Calculated properties

r²SCAN gives BeF2 in I-42d a magnetic moment per atom of 0.0 μB per atom.
r2SCAN+U predicts that CrReO4 in C2/m has a computed smallest direct band-gap energy Eg,dir of 0.23 eV.
r²SCAN predicts that orthorhombic BaHfSe3 in Pnma has a rigidity modulus of 33 GPa and an elastic modulus (E) of 84 GPa.
r²SCAN predicts that CaRh2 in Fd-3m has a crystal density of 7.74 g cm⁻³, an atomisation energy per atom of 4.76 eV per atom and a density of states at the Fermi energy of 1.13 per eV per atom.
r2SCAN+rVV10 predicts that γ-Cl2Pd has a V/N of 22 Å³/atom. When Cl2Pd (Pnnm) is measured, the volume is 23.33 Å³/atom (diffraction).
PBE predicts that orthorhombic As3U2 in Pnma has a formation energy per atom of -0.6 eV per atom.
DD-r2SCANH gives monoclinic CaHK3O8P2 in C2/m a bandgap difference (lowest direct − fundamental, DD-r2SCANH) of 0.00 eV.
HSE06 predicts that trigonal OTl2 in P-3m1 has a computed smallest direct band-gap energy Eg,dir of 1.22 eV.
r2SCAN+rVV10 gives orthorhombic ClTl in Cmcm a rigidity modulus of 8 GPa and an elastic modulus (E) of 22 GPa. Experimentally, ClTl (Pm-3m) has a shear modulus of 9 GPa and a Young's modulus of 24 GPa.
vdW-DF3-opt2 gives CdCl2 in R-3m a magnetic moment per atom of 0.0 μB per atom.
r²SCAN gives Sr5Br8 in P4/n a computed band-gap energy of 0.0 eV.
r2SCAN+rVV10 gives cubic Li3O3Sc in Pm-3m a magnetic moment per atom of 0.0 μB per atom.
the learned potential PET-OMat, at its own relaxed structure and not DFT's predicts that tetragonal C2Mg7Nd in P4/mmm has a volume after relaxation with a machine learning potential of 21.20 Å³/atom, a ML-potential energy of formation for structures optimised with the same potential of 0.034 eV per atom and a ΔE_MLIP vs. competing phases (all phases MLIP-relaxed) of 80 meV per atom.
r2SCAN+U+rVV10 predicts that monoclinic MnO5Se2 in C2/c has a maximum local magnetic moment of 4.25 μB, a net magnetization of 0.00 T and an energetic preference for ferromagnetism over the lowest-lying alternative ordering of -3 meV per magnetic atom.
DD-r2SCANH with spin-orbit coupling gives monoclinic Ba3O2Si in Pm a bandgap difference (lowest direct − fundamental, DD-r2SCANH) of 0.02 eV.
PBE gives hexagonal ILa5Sn3 in P63/mcm a maximum local magnetic moment of 0.25 μB, a net magnetization of 0.07 T, a spin polarization ratio at the Fermi energy (absolute value) of 41 % and an energetic preference for ferromagnetism over the lowest-lying alternative ordering of 14 meV per magnetic atom.
r²SCAN predicts that β-YF3-type F3Gd (remark: the magnetic order is undecided) has a magnetic moment per atom of 1.8 μB per atom. Experimentally, it has a saturation moment per atom of 1.75 μB (powder, 2 K, VSM magnetometry).
r²SCAN gives MgBeI4 in I41/a a magnetic moment per atom of 0.0 μB per atom.
r²SCAN predicts that orthorhombic B4LuMn in Cmmm has a formation energy per atom of -0.7 eV per atom.
PBEsol predicts that tetragonal RbOH·2H2O in P4mm has a computed band-gap energy of 4.7 eV.
r²SCAN gives triclinic AgO6Pb2Re in P-1 a crystal density of 7.43 g cm⁻³, a formation energy ΔEcp relative to the most competing phases of 6 meV per atom and an atomisation energy per atom of 4.67 eV per atom.
r2SCAN+U+rVV10 predicts that rhombohedral Cd13Cl38LiTi6 in R-3 has a crystal density of 3.69 g cm⁻³, a formation energy ΔEcp relative to the most competing phases of 38 meV per atom and a density of states at the Fermi energy of 0.10 per eV per atom.
vdW-DF-cx predicts that monoclinic Cl2NbSe2 in C2/m has a crystal density of 4.64 g cm⁻³ and a formation energy ΔEcp relative to the most competing phases of -2 meV per atom.
r2SCAN+rVV10 gives hexagonal AsEuLi in P63/mmc a rigidity modulus of 40.9 GPa and an elastic modulus (E) of 95 GPa.
PBE linear response, mean field gives Ba2FeReO6 in P63mc (transition: Curie) a TC^MFA (linear response) of 755 K.
HSE06 gives orthorhombic Ag5PTe4 in Cmc21 a computed band-gap energy of 0.7 eV.
r²SCAN predicts that AcPd2 in I41/amd has a computed band-gap energy of 0.0 eV.
HSE06, on r2SCAN's cells predicts that tetragonal CsNaTe in P4/nmm has a HSE06 bandgap pressure coefficient dE_g/dP of 193.2 meV per GPa.
r²SCAN predicts that KPrTe2 in R-3m has a crystal density of 4.72 g cm⁻³ and a formation energy ΔEcp relative to the most competing phases of -138 meV per atom.
r2SCAN+rVV10 with independent particles and HSE06's gap, where absorption reaches 1 per μm gives monoclinic CsLu6S11Sb in Pm (gap: HSE06, wavelength: 589, thickness: 500) (remark: by direct transitions alone, 0.09 eV above the indirect gap) a photon energy at which the absorption coefficient reaches 1 μm⁻¹ of 2.24 eV.
r²SCAN predicts that tetragonal Co3S4Zn in I-42m has a crystal density of 4.18 g cm⁻³, a formation energy ΔEcp relative to the most competing phases of 18 meV per atom and an atomisation energy per atom of 4.04 eV per atom.
HSE06 gives RaBaPbTeO6 in P21/m a magnetic moment per atom of 0.0 μB per atom.